Simulation summary

Task: estimate the PBEsol result for Ga2B3P5 (Imm2, No. 44).
Answer: cell parameter a 3.415 angstrom, cell length b 17.16 angstrom, unit-cell parameter c 4.976 angstrom, density ρ 3.721 g/cc, average nearest-neighbor distance ⟨dNN⟩ 2.052 angstrom and minimum distance from P to its nearest neighbors 1.991 angstrom

Task: estimate the PBE result for C49 titanium disilicide (uniaxial [010] strain of -1%).
Answer: cell parameter a 3.554 angstrom, cell length b 13.42 angstrom, unit-cell parameter c 3.583 angstrom, density ρ 4.044 g/cc, average nearest-neighbor distance ⟨dNN⟩ 2.505 angstrom and minimum distance from Ti to its nearest neighbors 2.588 angstrom
Experimentally, TiSi2 (Cmcm) has a = 3.55, b = 13.49, c = 3.55 Å (film, X-ray diffraction, on the paper's own axes). Experimentally, unstrained TiSi2 (C49, Cmcm) has a density of 3.9 g/cm³.

Task: estimate the PBEsol result for Ga2PAs (Pmn21, No. 31) (uniaxial [010] strain of +2.4%).
Answer: cell parameter a 3.924 angstrom, cell length b 8.041 angstrom, unit-cell parameter c 5.473 angstrom, density ρ 4.718 g/cc, average nearest-neighbor distance ⟨dNN⟩ 2.389 angstrom and minimum distance from Ga to its nearest neighbors 2.373 angstrom

Task: estimate the PBEsol result for Mn2Y2O7 (Fd-3m, No. 227).
Answer: cell parameter a 9.849 angstrom, density ρ 5.558 g/cc and average nearest-neighbor distance ⟨dNN⟩ 1.965 angstrom
In the lab, Mn2Y2O7 (Fd-3m) shows a = 9.912 Å.

Task: estimate the PBEsol result for Ag2SrSi2 (I4/mmm, No. 139) ((001) biaxial strain, ε = +2%).
Answer: cell parameter a 4.427 angstrom, unit-cell parameter c 10.19 angstrom, density ρ 5.979 g/cc, average nearest-neighbor distance ⟨dNN⟩ 2.647 angstrom, minimum distance from Ag to its nearest neighbors 2.608 angstrom and longest Ag bond length in the first coordination shell 2.608 angstrom
Experimentally, unstrained Ag2SrSi2 (I4/mmm) has a = 4.383, c = 10.464 Å (X-ray powder diffraction). Experimentally, unstrained Ag2SrSi2 (ThCr2Si2 type, I4/mmm) has a density of 5.94 g/cm³ (X-ray density, X-ray diffraction).

Q: What does PBEsol give for Cd8Se5Te3 (P3m1) (-3% biaxial strain in the (0001) plane)?
A: The cell parameter a is 4.282 angstrom, the unit-cell parameter c is 29.64 angstrom, the density ρ is 5.918 g/cc, the average nearest-neighbor distance ⟨dNN⟩ is 2.656 angstrom, the minimum distance from Te to its nearest neighbors is 2.745 angstrom and the longest Te bond length in the first coordination shell is 2.804 angstrom.

Q: What does PBE give for TiCrN2 (P3m1) (-1.5% uniaxial strain along [0001])?
A: The cell parameter a is 3.240 angstrom, the unit-cell parameter c is 5.034 angstrom, the density ρ is 4.641 g/cc, the average nearest-neighbor distance ⟨dNN⟩ is 1.947 angstrom, the minimum distance from Ti to its nearest neighbors is 1.973 angstrom and the longest Ti bond length in the first coordination shell is 1.976 angstrom.

Q: What does r2SCAN give for ThCoGa4 (Cmcm) (-4.5% uniaxial strain along [001])?
A: The cell parameter a is 4.224 angstrom, the cell length b is 15.76 angstrom, the unit-cell parameter c is 6.260 angstrom, the density ρ is 9.082 g/cc, the average nearest-neighbor distance ⟨dNN⟩ is 2.531 angstrom and the minimum distance from Ga to its nearest neighbors is 2.297 angstrom.